TPSS predicts that Ta₃VO₁₀ (space group Pm) (on the lattice of Ta3NbO10) (remark: doubtful) has a directionally averaged hole effective mass (harmonic mean) of 2.506 m_0. GW (G0W0 from PBEsol) gives rutile titanium dioxide (space group P4₂/mnm) a calculated lowest direct band-gap energy E_dir of 3.193 eV. In the lab, it shows a smallest direct gap of 3.2 eV (rutile). GGA-PBE predicts that NiZrP2 (space group P4/nmm) has an a of 3.612 angstrom, a unit cell dimension c of 8.951 angstrom, a mass density of 6.024 g cm⁻³ and an avg. NN distance r_NN of 2.464 angstrom. GGA-PBEsol gives ScAl₂ (space group Fd-3m) (on the lattice of DyAl2) a v_L (polycrystal) of 6.802 km s⁻¹, a transverse sound velocity v_t of the polycrystalline aggregate of 4.336 km s⁻¹ and an elastic Debye temperature θ_D of 525.3 K. GGA-PBEsol predicts that SrSi₂ (strontium disilicide) (space group P4₁32) has an incompressibility of 63 GPa. In the lab, it shows a bulk modulus of 50.3 GPa (SrSi2 type). PW91 predicts that theta-Ga₂Cu (space group P4/mmm) has a density of states N(E) averaged over approximately E_F ± 0.2 eV of 0.357 states/eV per atom and an average v_F of 10.29 10⁵ m/s. GGA-PBEsol predicts that InGaN₂ (space group P-4m2) (+2% uniaxial strain along [100], other dimensions held) has a calculated VBM–CBM gap of 0.17 eV. When In0.5Ga0.5N (alloy, wurtzite, P63mc) is measured, the band gap is 1.75 eV (film, 295 K, optical absorption). PET-OMAD-S+D3(BJ) (machine-learned potential) predicts that ZrSi₃O₈ (space group P-4m2) (-3% biaxial strain in the (001) plane) has an elastic strain energy of 10.93 meV/atom and an avg. in-plane stress (+ = tension) of -2.972 GPa. PBE+D3(BJ) gives Al₄TeSe₂S (space group P3m1) a directionally averaged hole effective mass (harmonic mean) of 0.311 m_0, a G_VRH of 18.61 GPa, an aggregate Young's modulus Y (VRH) of 46.38 GPa, a single-crystal elastic constant C11 of 90.25 GPa and a single-crystal elastic constant C12 of 23.67 GPa. MS2 gives Ti₃CN₂ (space group P-3m1) a calculated VBM–CBM gap of 0.00 eV. LAK predicts that TiRh (space group R-3m) has a ΔH_f of -0.52 eV/atom. Measurements on TiRh (phase not stated) find a formation enthalpy of -143 kJ/mol, or -0.741 eV/atom (calorimetry at 1400 K, high-temperature mixing calorimetry). GGA-PBE predicts that MnCoAs (space group P4/nmm) (+2% biaxial strain in the (001) plane) has a net magnetic moment μ of 1.08 Bohr magnetons per atom. GGA-PBE predicts that SiSn (space group R3m) (-1% biaxial strain in the (0001) plane) has a volume of 27.8 A^3/atom. GGA-PBEsol predicts that SiGe (space group Imm2) has a volume of 21.4 A^3/atom. SevenNet-l3i5 (machine-learned potential) predicts that HfTi3Si4 (space group Pmmm) (+1.5% biaxial strain in the (010) plane) has a volume of 15.4 A^3/atom. GGA-PBEsol gives TiSi₂C₃ (space group P3m1) (-4.5% biaxial strain in the (0001) plane, other dimensions held) (remark: doubtful) a directionally averaged hole effective mass (harmonic mean) of 0.868 m_0. GGA-PBE gives an isolated sheet of CrCl₃ (chromium(III) chloride) an electron affinity χ of 5.00 eV. GGA-PBE gives CoNi3Si8 (space group Cmmm) (+1% uniaxial strain along [001]) a volume of 13.2 A^3/atom. GGA-PBEsol predicts that Ni₃Pd₃InSn (space group Pmm2) has a net magnetic moment μ of 0.18 Bohr magnetons per atom. GGA-PBE predicts that TiSi₂O₆ (space group C222) (-3% biaxial strain in the (001) plane) has an a of 5.023 angstrom, a lattice constant b of 9.208 angstrom, a unit cell dimension c of 6.068 angstrom, a mass density of 2.367 g cm⁻³, an avg. NN distance r_NN of 1.643 angstrom and a d_min(Ti–first shell) of 1.807 angstrom. MEAM (force field) gives wurtzite aluminum nitride (space group P6₃mc) (+3.6% biaxial strain in the (0001) plane) a volume of 10.7 A^3/atom. In experiments on unstrained AlN (P63mc), the volume is 10.43 Å³/atom (diffraction). CHGNet 0.3.0 (machine-learned potential) predicts that Ca₂ZrRuO₆ (space group I4/m) (at 1.5 GPa) has a volume of 12.6 A^3/atom. PBE+U predicts that EuInF5 (space group P212121) has a net magnetic moment μ of 1.00 Bohr magnetons per atom. MACE-MPA-0 (machine-learned potential) gives AlSi₂O₆ (space group C222) (-1% biaxial strain in the (001) plane) a volume of 15.2 A^3/atom.